Calculated properties

Na2PdCl6 (space group P21/c) / r2SCAN+rVV10 / cell volume per atom: 22.2 Å³/atom
NbI$_3$Br (space group P$\bar{1}$) / r2SCAN+D4 / cell volume per atom: 35.8 Å³/atom
anatase-type ZrO2 (space group I41/amd) / DFT (PBE) / cell volume per atom: 14.6 Å³/atom [experiment: ZrO2 (P21/c): volume 11.73 Å³/atom (298 K, diffraction)]
Li$_2$CoSi$_3$ (space group R$\bar{3}$m) / DFT (r2SCAN) / cell volume per atom: 13.1 Å³/atom
La$_2$NiH$_6$ (space group P2$_1$/m) / DFT (r2SCAN) / cell volume per atom: 12.6 Å³/atom
La2IrSi3 (space group Fmmm) / DFT (PBE) / cell volume per atom: 21.8 Å³/atom
Nb$_2$GeC MAX phase / DFT (PBE) / cell volume per atom: 14.5 Å³/atom
K3VF5 (space group P63/mcm) / r2SCAN+U / cell volume per atom: 15.7 Å³/atom
LaNi4B (space group P6/mmm) / DFT (r2SCAN) / cell volume per atom: 12.9 Å³/atom [experiment: volume 13.90 Å³/atom (diffraction)]
NaBe2(BO3)F2 (space group R32) / r2SCAN+rVV10 / cell volume per atom: 9.4 Å³/atom [experiment: NaBe2(BO3)F2 (C2): volume 10.66 Å³/atom (diffraction)]
SrCa$_2$Bi$_2$ (space group P$\bar{3}$m1) / r2SCANh / cell volume per atom: 38.2 Å³/atom
Sc2O3 (space group Immm), no spin / r2SCAN+U / cell volume per atom: 12.5 Å³/atom [experiment: Sc2O3 (Ia-3): volume 11.89 Å³/atom (296 K, diffraction)]
Mn4B (space group I4/mcm) / DFT (r2SCAN) / cell volume per atom: 11.6 Å³/atom
K$_3$Cu$_3$AlF$_{12}$ (space group R$\bar{3}$m) / r2SCAN+rVV10 / cell volume per atom: 12.8 Å³/atom
Sr$_3$Zn$_2$Sn$_2$N$_6$ (space group R$\bar{3}$m) / r2SCAN+rVV10 / cell volume per atom: 13.9 Å³/atom
NaMnCl$_3$ (space group I$\bar{4}$) / r2SCAN+U / cell volume per atom: 28.0 Å³/atom [experiment: NaMnCl3 (R-3): volume 23.36 Å³/atom (diffraction)]